| compound | space group | case | method | remark | volume [Å³ per atom] | experiment |
|---|---|---|---|---|---|---|
| Ga4Al3PAs6 | R3m | +3% uniaxial strain along [0001] | HSE06 | - | 23.0 | - |
| LaAgSi | No. 119 | - | PBEsol | - | 23.0 | - |
| Hf2Co3Al | No. 166 | - | MS-B86bl | - | 13.8 | - |
| Ca8CoPt | No. 225 | - | HSE06 | - | 35.3 | - |
| SrPbBr4 | No. 10 | - | r2SCAN+rVV10 | - | 35.9 | - |
| MgCoGa | No. 107 | - | HSE06 | doubtful | 15.5 | - |
| BaSr3Co2Pd2N2 | No. 69 | (010)-plane biaxial strain: +0.5% | r2SCAN+SOC | - | 21.0 | - |
| double perovskite NaBa2O6I | - | - | PBEsol | - | 14.3 | - |
| CsRbSe | No. 131 | - | r2SCAN | - | 47.1 | - |
| CsIS2O | Cm | - | PBEsol | - | 27.8 | - |
| zinc blende GaN | - | under an applied pressure of 12 GPa | r2SCAN | - | 10.8 | GaN (P63mc) at ambient pressure: volume = 11.52 Å³/atom (diffraction) |
| CuAg3 | No. 187 | - | LDA | - | 14.9 | - |
| BeCdO2 | No. 122 | under an applied pressure of 3 GPa | r2SCAN | - | 10.2 | - |
| TiAu4Ag | No. 12 | - | SevenNet-0 (machine-learned potential) | - | 17.7 | - |
| Hf3CP2 | Immm | - | r2SCAN | - | 16.1 | - |
| rutile RuO2 | - | uniaxial strain ∥ [100]: +1% | CHGNet 0.3.0 (machine-learned potential) | - | 10.8 | unstrained RuO2 (P42/mnm): volume = 10.46 Å³/atom (diffraction) |
| K3RbCl4F4 | Amm2 | - | PBEsol | - | 22.4 | - |
| Hf2S | No. 194 | (0001)-plane biaxial strain: -1.5% | MS-B86bl | - | 18.8 | - |
| In2AlBP4 | No. 38 | - | PBEsol | - | 20.2 | - |
| Rb3TeH | No. 221 | - | LDA | - | 32.0 | - |
| MoRu2Ni | P-6m2 | at 6 GPa | MS1 | - | 13.1 | - |
| CdHgZn2S4 | No. 38 | - | Stillinger-Weber (force field) | - | 22.2 | - |
| K2S | No. 225 | - | r2SCAN | - | 33.9 | volume = 33.65 Å³/atom (diffraction) |
| BaCaAg2Te2F2 | P4mm | - | PET-OMat-S (machine-learned potential) | - | 23.6 | - |